Simulation summary

Within hybrid DFT (HSE06), Cu3Ga [Fm-3m] (remark: without LO-TO splitting) is found to have a highest zone-center phonon of 205 cm⁻¹.
Within DFT (r2SCAN), Ag2ZnSiO4 [Pc] (+1.5% (001) biaxial strain) (remark: without LO-TO splitting) is found to have a highest zone-center phonon of 923 cm⁻¹.
Ta3Rh5 [Cmmm] (+1.6% biaxial strain in the (001) plane) was studied in MACE-MPA-0 (machine-learned potential) (remark: without LO-TO splitting), where its highest zone-center phonon equals 186 cm⁻¹.
Within GFN1-xTB (tight binding), TiMo2Se6 [P3m1] (remark: doubtful: it relaxed to a cell whose proportions differ from the given one's by over 8%; without LO-TO splitting) is found to have a highest zone-center phonon of 281 cm⁻¹.
Na2PdF6 [P-3m1] (at 5 GPa) was studied in DFT (r2SCAN) (remark: without LO-TO splitting), where its highest zone-center phonon equals 634 cm⁻¹.
Within hybrid DFT (HSE06), Hf3TiC2N2 [P-6m2] (remark: without LO-TO splitting) is found to have a highest zone-center phonon of 749 cm⁻¹.
MoGeSi [F222] was studied in SevenNet-l3i5 (machine-learned potential) (remark: without LO-TO splitting), where its highest zone-center phonon equals 324 cm⁻¹.
MgZrIrCo [F-43m] was studied in HSE12 (remark: without LO-TO splitting), where its highest zone-center phonon equals 321 cm⁻¹.
Within DFT-PBEsol, c-boron arsenide (at 3 GPa) (remark: without LO-TO splitting) is found to have a highest zone-center phonon of 705 cm⁻¹. Experimentally, BAs (zinc blende, F-43m) at ambient pressure has a highest zone-centre phonon of 698 cm⁻¹ (single crystal, 294 K, Raman spectroscopy).
CaF2-type cobalt disilicide (applied [110]–[001] shear of +4.5%) was studied in HSE03 (remark: without LO-TO splitting), where its highest zone-center phonon equals 359 cm⁻¹.
Within PET-MAD-S 1.6+D3(BJ) (machine-learned potential), Sn3SeS5 [P3m1] (+0.75% biaxial strain in the (0001) plane) (remark: without LO-TO splitting) is found to have a highest zone-center phonon of 361 cm⁻¹.
B2NP [P3m1] was studied in HSEsol (remark: without LO-TO splitting), where its highest zone-center phonon equals 1025 cm⁻¹.